Simulation summary

Within PBE+D3, rhombohedral cesium dichloroiodide (#166) (remark: without LO-TO splitting) is found to have a highest Γ-point phonon frequency of 248 cm^-1.
monoclinic Ge2SiN4 (#9) (-2% [010] uniaxial strain) was studied in DFT-PBEsol (remark: without LO-TO splitting), where its highest Γ-point phonon frequency equals 899 cm^-1.
Within PET-OMAD-S (machine-learned potential), tetragonal Pb2InVO6 (#123) (remark: without LO-TO splitting) is found to have a highest Γ-point phonon frequency of 792 cm^-1.
tetragonal NiCuAl2 (#123) ((100) biaxial strain, ε = +0.5%) was studied in DFT-PBEsol (remark: without LO-TO splitting), where its highest Γ-point phonon frequency equals 352 cm^-1.
monoclinic Pb3ZrTi2O9 (#6) was studied in MACE-MPA-0 (machine-learned potential) (remark: without LO-TO splitting), where its highest Γ-point phonon frequency equals 816 cm^-1.
Experimentally, Si0.5Ge0.5 (diamond-type random alloy, Fd-3m) has a highest zone-centre phonon of 490 cm⁻¹ (film, 300 K, Raman scattering). hexagonal SiGe (#187) was studied in DFT (LDA) (remark: without LO-TO splitting), where its highest Γ-point phonon frequency equals 474 cm^-1.
A two-dimensional (2D) nanosheet of gallium telluride (strained +0.75% along both in-plane axes) was studied in DFT (LDA) (remark: without LO-TO splitting), where its highest Γ-point phonon frequency equals 290 cm^-1.
Within PET-OMat-S (machine-learned potential), Cu5NiSn2 (Pm) (remark: without LO-TO splitting) is found to have a highest Γ-point phonon frequency of 223 cm^-1.
In experiments on GaAs (P63mc), the highest zone-centre phonon is 267 cm⁻¹ (nanostructure, Raman scattering at room temperature). wurtzite GaAs (P63mc) (+1.2% uniaxial strain along [0001]) was studied in Tersoff (force field) (remark: without LO-TO splitting), where its highest Γ-point phonon frequency equals 347 cm^-1.
RuPdCo2Ge4 (Pm) was studied in PET-OMat-S (machine-learned potential) (remark: without LO-TO splitting), where its highest Γ-point phonon frequency equals 286 cm^-1.
Within SevenNet-0 (machine-learned potential), hexagonal ScCd2 (#191) (3 GPa) (remark: without LO-TO splitting) is found to have a highest Γ-point phonon frequency of 162 cm^-1.
rhombohedral BaMgSeTe (#160) was studied in SevenNet-l3i5+D3(BJ) (machine-learned potential) (remark: without LO-TO splitting), where its highest Γ-point phonon frequency equals 204 cm^-1.
Experimentally, unstrained CdTe (F-43m) has a highest zone-centre phonon of 141 cm⁻¹ (Raman scattering). hexagonal cadmium telluride (#186) (+1.6% (0001) biaxial strain, out-of-plane dimension fixed) was studied in Stillinger-Weber (force field) (remark: without LO-TO splitting), where its highest Γ-point phonon frequency equals 165 cm^-1.
cubic HgSn2 (#225) was studied in DFT-PBE (remark: without LO-TO splitting), where its highest Γ-point phonon frequency equals 85 cm^-1.
rhombohedral MgY4ScRh2 (#166) was studied in PET-OMat-S (machine-learned potential) (remark: without LO-TO splitting), where its highest Γ-point phonon frequency equals 251 cm^-1.
Within PET-OMat-S (machine-learned potential), trigonal Mg2STe (#156) (remark: without LO-TO splitting) is found to have a highest Γ-point phonon frequency of 333 cm^-1.
Experiment gives YInO3 (P63cm) a highest zone-centre phonon of 611 cm⁻¹ (powder, 295 K, Raman). rhombohedral yttrium indium oxide (#155) was studied in DFT-PBEsol (remark: without LO-TO splitting), where its highest Γ-point phonon frequency equals 580 cm^-1.
tetragonal TeSe (#123) was studied in DFT-PBEsol (remark: without LO-TO splitting), where its highest Γ-point phonon frequency equals 150 cm^-1.
Within PBEsol+D3(BJ), MgCdPI (P3m1) (-0.5% biaxial strain in the (0001) plane) (remark: without LO-TO splitting) is found to have a highest Γ-point phonon frequency of 403 cm^-1.
Within MACE-MPA-0 (machine-learned potential), tetragonal SnSiC2 (#115) (constrained to the GeSiC2 lattice) (remark: without LO-TO splitting) is found to have a highest Γ-point phonon frequency of 798 cm^-1.
Within rev-vdW-DF2, trigonal ScBN2 (#164) (remark: without LO-TO splitting) is found to have a highest Γ-point phonon frequency of 907 cm^-1.
Within PET-OMat-S (machine-learned potential), Ir4SiPd (P-6m2) (remark: without LO-TO splitting) is found to have a highest Γ-point phonon frequency of 264 cm^-1.
As measured, Cs2SnBr6 (Fm-3m) has a highest zone-centre phonon of 222 cm⁻¹ (298 K, nu3 (t1u) mode). vacancy-ordered double perovskite cesium hexabromostannate (#225) was studied in DFT (LDA) (remark: without LO-TO splitting), where its highest Γ-point phonon frequency equals 204 cm^-1.
When SnS2 (P-3m1) is measured, the highest zone-centre phonon is 339 cm⁻¹ (single crystal, room-temperature far-infrared reflectivity). Within PBE+D3(BJ), 2H-SnS2 (P-3m1) (remark: without LO-TO splitting) is found to have a highest Γ-point phonon frequency of 333 cm^-1.